Computed values

| crystal | symmetry | system | method | remark | resistivity at 300 K [μΩ cm] | experimental value |
|---|---|---|---|---|---|---|
| SbAuPdSn | P3m1, #156 | - | DFT-PBEsol | - | 14.7 | - |
| bcc K | - | - | DFT-PBEsol | - | 5.9 | resistivity = 6.29 μΩ cm (bcc, 273 K) |
| hexagonal NbB<sub>2</sub> | - | - | DFT (r2SCAN) | - | 9.8 | resistivity = 32 μΩ cm (300 K) |
| TaNbW<sub>2</sub> | P4/mmm, #123 | - | DFT-PBEsol | - | 4.7 | - |
| TiRuAgCu | I-4m2, #119 | - | DFT-PBEsol | - | 26.7 | - |
| ZrHf<sub>3</sub>N<sub>4</sub> | Pm-3m, #221 | - | DFT (r2SCAN) | - | 15.3 | - |
| rock-salt ZrN | Fm-3m | +3.6% biaxial strain in the (001) plane, other dimensions held | DFT (r2SCAN) | - | 22.3 | unstrained ZrN (fcc, Fm-3m): resistivity = 21 μΩ cm |
| cubic Laves phase SrAl<sub>2</sub> | - | - | DFT-PBEsol | - | 17.6 | - |
| TiMoN | P3m1, #156 | - | DFT (r2SCAN) | - | 19.6 | - |
| 4H-Ag | - | biaxial ε<sub>∥</sub> = -4.5%, (0001) plane | DFT-PBEsol | - | 1.6 | unstrained Ag (fcc, Fm-3m): resistivity = 1.62 μΩ cm (293 K) |
| fcc Ca | - | biaxial ε<sub>∥</sub> = -3%, (001) plane | DFT-PBEsol | - | 11.5 | unstrained Ca (fcc, Fm-3m): resistivity = 3.43 μΩ cm (273 K) |
| AgGa | P-6m2, #187 | - | DFT (r2SCAN) | - | 12.3 | - |
| Pd | Fm-3m, #225 | at 20 GPa | DFT-PBEsol | - | 5.9 | Pd (fcc, Fm-3m) at ambient pressure: resistivity = 10.5 μΩ cm (273 K, conductivity) |
| Hf<sub>2</sub>Pd | I4/mmm, #139 | biaxial ε<sub>∥</sub> = +0.5%, (001) plane | DFT-PBEsol | - | 15.3 | - |
| ZrNbSi<sub>2</sub> | R-3m, #166 | - | DFT-PBEsol | - | 53.0 | - |
| C15 ZrMo<sub>2</sub> | Fd-3m, #227 | at 5 GPa | DFT-PBEsol | - | 12.1 | - |
| alpha-Ta<sub>2</sub>C | P-3m1, #164 | +3% [0001] uniaxial strain | DFT (r2SCAN) | - | 16.3 | unstrained Ta2C (P-3m1): resistivity = 49 μΩ cm (293 K) |
| alpha-Ta | - | biaxial ε<sub>∥</sub> = +1%, (001) plane | DFT-PBEsol | doubtful | 13.0 | unstrained Ta (bcc, Im-3m): resistivity = 13.1 μΩ cm (300 K) |
| C15 CaNi<sub>2</sub> | Fd-3m, #227 | - | DFT (r2SCAN) | - | 24.7 | - |
| L12 TiPd3 | Pm-3m | - | DFT-PBEsol | - | 11.8 | - |
| NaTl-type NaIn | - | biaxial ε<sub>∥</sub> = +1.2%, (001) plane | DFT (r2SCAN) | - | 26.9 | - |
| AlWMoNi | F-43m, #216 | - | DFT (r2SCAN) | - | 25.9 | - |
| In | I4/mmm, #139 | at 0.5 GPa | DFT-PBEsol | - | 7.2 | In (I4/mmm) at ambient pressure: resistivity = 8.37 μΩ cm (293 K, handbook value) |
| TaMo<sub>3</sub> | P4/mmm, #123 | - | DFT-PBEsol | - | 4.4 | - |
| AlB2-type TiB2 | P6/mmm | -2.4% uniaxial strain along [1-100] | DFT (r2SCAN) | - | 6.0 | unstrained TiB2 (P6/mmm): resistivity = 7 μΩ cm |
| ZrTaB<sub>2</sub> | P4/mmm, #123 | - | DFT-PBEsol | - | 6.2 | - |
| delta-AuSn | P63/mmc | +0.8% biaxial strain in the (11-20) plane | DFT-PBEsol | - | 11.0 | unstrained AuSn (P63/mmc): resistivity = 8 μΩ cm (298 K) |
| B2 AlRu | - | - | DFT (r2SCAN) | - | 6.9 | resistivity = 14.3 μΩ cm (polycrystal, 300 K, van der Pauw) |
| rock-salt TaC | Fm-3m | +1.6% biaxial strain in the (001) plane | DFT-PBEsol | - | 18.0 | unstrained TaC (Fm-3m): resistivity = 25 μΩ cm (298 K) |
| Ti2CuAg | P4/mmm | - | DFT-PBEsol | doubtful | 26.2 | - |
| fluorite-type PtGa<sub>2</sub> | Fm-3m, #225 | biaxial ε<sub>∥</sub> = -3%, (110) plane | DFT-PBEsol | - | 12.3 | unstrained PtGa2 (Fm-3m): resistivity = 19.05 μΩ cm (single crystal, 293 K, four-probe) |
| HfNbC2 | P-3m1 | - | DFT-PBEsol | - | 69.6 | - |